{"compound": "HgCdGeS4", "space_group": "Pc", "method": "HSE06+D3", "theoretical band gap Eg [eV]": 2.44}
{"compound": "Sn₂Nb₂O₇(011)", "space_group": "Pc", "method": "r²SCAN", "remark": "perhaps lowered by a distortion", "surface energy per unit area [J m⁻²]": 0.45}
{"compound": "ScAl₃C₃", "space_group": "R3m", "method": "r²SCAN", "mass density [g/cm^3]": 3.30, "energy of cohesion [eV/atom]": 5.84}
{"compound": "BeHf₅N₃", "space_group": "P3m1", "method": "r²SCAN", "mean atomic volume [Å^3/atom]": 13.8}
{"compound": "hexagonal GaTe", "space_group": "P6₃/mmc", "method": "r²SCAN", "mass density [g/cm^3]": 5.16, "decomposition energy (negative if stable) [meV per atom]": -91, "energy of cohesion [eV/atom]": 2.99, "experimental value": "GaTe (monoclinic, C2/m): density 5.44 g/cm³"}
{"compound": "Sc₆S₇", "space_group": "R-3", "method": "r2SCAN+rVV10", "modulus of rigidity (G) [GPa]": 42, "elastic modulus (E) [GPa]": 106}
{"compound": "ordered Hg₀.₅Zn₀.₅Se(103)", "space_group": "I-42d", "method": "r2SCAN+rVV10", "surface energy per unit area [J m⁻²]": 0.52}
{"compound": "SrB₆O₁₀", "space_group": "P2₁", "method": "HSE06", "theoretical band gap Eg [eV]": 9.21}
{"compound": "Si6Se", "space_group": "Pmma", "method": "r2SCAN+rVV10", "mean atomic volume [Å^3/atom]": 21.2}
{"compound": "Co₂ZnGa₄Ge", "space_group": "P2", "method": "r2SCAN+rVV10", "K0 [GPa]": 117}
{"compound": "pyrochlore Bi₂Rh₂O₇", "method": "SCAN", "mass density [g/cm^3]": 9.03, "DOS(EF) [per eV per atom]": 0.45}
{"compound": "Cs₂PdSi₅Se₄S₈", "space_group": "I4/mcm", "system": "P at the S position", "method": "r2SCAN, against HSE06's band edges", "donor energy level below the bottom of the conduction band [eV]": 2.88, "acceptor level above the VBM [eV]": 1.30, "energy separation between the deepest defect level and the nearest band edge [eV]": 1.30, "defect capture barrier Eb (classical) [eV]": 1.40}
{"compound": "RuAl₂", "space_group": "I4/mmm", "method": "HSE06", "theoretical smallest direct gap [eV]": 1.18, "theoretical Eg (with SOC) [eV]": 0.46, "experimental value": "RuAl2 (Fddd): band gap 0.3 eV (polycrystal, 95% dense, Arrhenius fit of resistivity above 500 K)"}
{"compound": "Mg₁₅BeO₁₆", "space_group": "R3m", "method": "r2SCAN0", "mass density [g/cm^3]": 3.64, "decomposition energy (negative if stable) [meV per atom]": 63}
{"compound": "Sr₄Bi₆O₁₃", "space_group": "Amm2", "method": "r2SCAN+rVV10", "E_form [eV/atom]": -2.01}
{"compound": "VBr3", "space_group": "R-3", "method": "r2SCAN+rVV10", "remark": "the magnetic order is undecided", "maximum local moment m_max [μ_B]": 1.82, "magnetization [T]": 0.00}
{"compound": "Sc₂(CO₃)₃", "space_group": "R-3c", "system": "B at the C position", "method": "derived from HSE06, and from the study of a defect (r2SCAN, against HSE06's band edges, with one trapped carrier's self-interaction removed)", "distance from the dopant's acceptor transition level to the nearer of the VBM and CBM [eV]": 1.81}
{"compound": "Ni(BF₄)F", "space_group": "I-4", "method": "r2SCAN+U", "modulus of rigidity (G) [GPa]": 18, "elastic modulus (E) [GPa]": 43}
{"compound": "hcp Cd", "space_group": "P63/mmc", "system": "(0001) surface", "method": "r2SCAN+rVV10", "E_vac − EF [eV]": 3.96, "experimental value": "Cd (hexagonal close-packed, P63/mmc): work function 4.07 eV (photoelectric)"}
{"compound": "ThNiBN", "space_group": "P4/nmm", "method": "r2SCAN+rVV10", "E_form [eV/atom]": -1.14}
{"compound": "YFe₄P₂", "space_group": "P4₂/mnm", "system": "elements: metals", "method": "r²SCAN", "minimum swap energy ΔE_swap over pairs of unlike atoms [eV]": 4.80}
{"compound": "La₂WMoSb₂O₁₂", "space_group": "P2₁", "method": "r²SCAN", "E_form [eV/atom]": -2.47}
{"compound": "KC₃H", "space_group": "Imma", "method": "HSE06", "theoretical band gap Eg [eV]": 0.00}
{"compound": "CaScIr", "space_group": "P4/nmm", "method": "r²SCAN", "mean atomic volume [Å^3/atom]": 23.3}
{"compound": "ScZrW2MoC5", "space_group": "Pm", "method": "r²SCAN", "mean atomic volume [Å^3/atom]": 11.1}
{"compound": "GaAlS₃", "space_group": "P-3m1", "method": "G₀W₀@r2SCAN", "theoretical G₀W₀ quasiparticle band gap [eV]": 3.34}
{"compound": "PbCdI4", "space_group": "Pnma", "system": "(121) surface", "method": "r2SCAN+rVV10", "surface energy per unit area [J m⁻²]": 0.20}
{"compound": "Ti₅Pt₂AuC₄", "space_group": "P-3m1", "method": "r²SCAN", "mean atomic volume [Å^3/atom]": 12.3}
{"compound": "BeGa₂GeAs₄(102)", "space_group": "I-42m", "method": "r²SCAN", "E_vac − E_VBM [eV]": 5.18}
{"compound": "L12 Pd₃Au", "method": "r²SCAN", "modulus of rigidity (G) [GPa]": 48, "elastic modulus (E) [GPa]": 133}
{"compound": "La₅NiBi₂", "space_group": "Pnma", "method": "r²SCAN", "E_form [eV/atom]": -0.77}
{"compound": "InVO2F4", "space_group": "P-1", "system": "(102) surface", "method": "r2SCAN+rVV10", "semilocal IP [eV]": 8.89, "electron affinity (semilocal DFT) [eV]": 5.84}